Calculated properties

Task: estimate the PBEsol result for Fe3Co4Pt3 [P3m1].
Answer: cell volume per atom 12.5 Å3/atom

Q: What does r2SCAN give for VC [P-6m2]?
A: The elastic tensor component C12 is 156.7 GPa, the elastic tensor component C13 is 148.0 GPa, the elastic tensor component C33 is 725.5 GPa, the elastic tensor component C44 is 121.7 GPa, the max. atomic spin moment ms is 0.789 Bohr magnetons and the ν_VRH is 0.265.
When VC (Fm-3m) is measured, the Poisson's ratio is 0.22 (298 K).

Q: What does PBEsol give for Ni2Cu3In5 [P3m1]?
A: The formation energy from the elements is 0.15 eV per atom.

Task: estimate the HSE06 result for Hg2PbSiP4 [I-4].
Answer: calculated smallest valence-to-conduction band gap at the same k-point 0.627 eV and directionally averaged hole effective mass (harmonic mean) 0.121 m₀

Task: estimate the r2SCAN result for Cd6S2SeTe3 [P3m1] ((10-10) in-plane biaxial strain of -2.4%, no out-of-plane cell relaxation).
Answer: strain energy 13.56 meV/atom and average of the two in-plane principal stresses (tension taken as positive) -2.836 GPa

Q: What does EAM (force field) give for L10 NiFe [P4/mmm] ([001]–[110] shear strain: +6.75%)?
A: The strain energy is 48.41 meV/atom and the shear stress σs is 21.94 GPa.

Task: estimate the MACE-MPA-0 (machine-learned potential) result for Mg2PtSn [Cmc21].
Answer: G_VRH 22.73 GPa, E_Hill 61.34 GPa, ν_VRH 0.349, polycrystalline P-wave velocity 3.647 km/s, transverse wave speed cT in a polycrystalline solid 1.756 km/s and elastic Debye temperature θD 215.1 K

Q: What does r2SCAN give for NbNiPt [Pma2] (same cell size and shape as NbCuNi)?
A: The average nearest-neighbour interatomic distance is 2.449 Å and the ⟨dNN⟩ (Pt site, 6-fold coordination) is 2.462 Å.

Q: What does mTASK give for ordered MgTe0.5S2.5 [C2/c]?
A: The average DOS within approximately ±0.4 eV of the Fermi level is 0.109 states/eV per atom.

Q: What does PBEsol+D3(BJ) give for Cs3TeO4F [I4/mcm]?
A: The calculated bandgap energy is 3.07 eV.

Q: What does optB88-vdW give for NbNi2Al8 [Immm] ((100) in-plane biaxial strain of +4.5%, no out-of-plane cell relaxation) (remark: doubtful: the average over energy may be far from the value at the Fermi level itself, and can even change the other way)?
A: The average DOS within approximately ±0.4 eV of the Fermi level is 0.334 states/eV per atom.

Task: estimate the HSE06 result for chalcopyrite AuInS2.
Answer: calculated smallest valence-to-conduction band gap at the same k-point 0.327 eV

Task: estimate the MACE-MPA-0 (machine-learned potential) result for marcasite IrN2.
Answer: formation energy from the elements 0.39 eV per atom

Task: estimate the PBEsol+U result for ordered CuIn0.5Al0.5O2 [P2/m] (-1% equibiaxial strain in (100)) (remark: doubtful).
Answer: directionally averaged hole effective mass (harmonic mean) 1.287 m₀

Task: estimate the r2SCAN result for tetragonal Mo2B [I4/mcm] (+3% biaxial strain in the (100) plane).
Answer: cell volume per atom 12.6 Å3/atom
In experiments on unstrained Mo2B (I4/mcm), the volume is 12.15 Å³/atom (diffraction).

Q: What does HSE06 give for Ir3Fe3Cu2 [Cmmm] (-3.6% equibiaxial strain in (001))?
A: The net spin moment is 1.57 μB/atom.

Q: What does PBEsol give for Ti3NbCo4 [R-3m]?
A: The cell volume per atom is 12.9 Å3/atom.

Task: estimate the PBEsol result for cubic perovskite SrNbO3 [Pm-3m].
Answer: average DOS within approximately ±0.2 eV of the Fermi level 0.238 states/eV per atom

Task: estimate the PET-OMAD-S (machine-learned potential) result for Hg4ZnSeTe4 [I-4m2].
Answer: formation energy from the elements -0.19 eV per atom

Task: estimate the LDA result for FePd6Sb [P4/mmm].
Answer: net spin moment 0.56 μB/atom

Q: What does PBEsol+D3(BJ) give for SrGa2 [P6/mmm] (+3% uniaxial strain along [1-100])?
A: The average DOS within approximately ±0.2 eV of the Fermi level is 0.530 states/eV per atom, the average vF is 4.827 10⁵ m/s and the uniaxial stress (tension positive) is 3.136 GPa.

Task: estimate the PBEsol result for Li2Ba2AsBi [Ama2].
Answer: directionally averaged hole effective mass (harmonic mean) 0.177 m₀ and E − E(P-6m2 ordering) -1.730 meV/atom

Q: What does HISS give for Zr2Ir2Cu [C2/c] (remark: doubtful: it relaxed to a cell whose proportions differ from the given one's by over 8%)?
A: The average DOS within approximately ±0.2 eV of the Fermi level is 0.562 states/eV per atom.

Q: What does LDA give for Ca2ZnSn [Fm-3m]?
A: The reflectance at 589 nm is 52.50 %, the real refractive index (589 nm) is 2.823, the k at 589 nm is 3.026, the real refractive index (193 nm) is 0.711 and the k at 193 nm is 1.367.

Task: estimate the PET-OMat-S (machine-learned potential) result for Hf4MoSi3C8 [P3m1].
Answer: G_VRH 31.93 GPa, E_Hill 89.93 GPa, elastic tensor component C11 252.3 GPa, elastic tensor component C12 112.7 GPa, elastic tensor component C13 106.7 GPa and elastic tensor component C33 317.2 GPa

Task: estimate the HSE06 result for ordered Ba0.5Ca0.5Ta0.5Nb0.5O3 [F-43m].
Answer: cell volume per atom 13.2 Å3/atom

Task: estimate the r2SCAN result for Si3Ge6C [R3m] (under uniaxial strain of -2% in the [0001] direction).
Answer: cell volume per atom 19.5 Å3/atom

Task: estimate the r2SCAN+rVV10 result for HgCN2 [P21/c] (-0.5% equibiaxial strain in (001)).
Answer: longest Hg–neighbour distance in the first coordination sphere 2.115 Å

Q: What does PET-OMat-S (machine-learned potential) give for BiVO3 [R3c]?
A: The lowest optical-branch frequency at the BZ center (negative for an imaginary mode) is 82.55 cm⁻¹.

Task: estimate the HSE06 result for Al5BNP3As2 [Pm] (+2% equibiaxial strain in (100)).
Answer: unit-cell edge length a 6.366 Å, length of lattice vector b 3.736 Å, lattice parameter c 9.132 Å, crystal density 3.078 g cm⁻³, average nearest-neighbour interatomic distance 2.138 Å and smallest first-neighbour distance of nitrogen 1.566 Å

Task: estimate the r2SCAN result for Zr2PtSiGe [I4/m].
Answer: average DOS within approximately ±0.4 eV of the Fermi level 0.427 states/eV per atom

Q: What does PET-OMat-S (machine-learned potential) give for Y3Hg4Al2 [C2/m]?
A: The bulk modulus B is 68 GPa.